isotropic Eliashberg theory in PBEsol run on anti-CdI2-type Ag₂F finished: superconducting temperature by isotropic Eliashberg theory = 0.0 K; vs observed: superconducting temperature = 0.066 K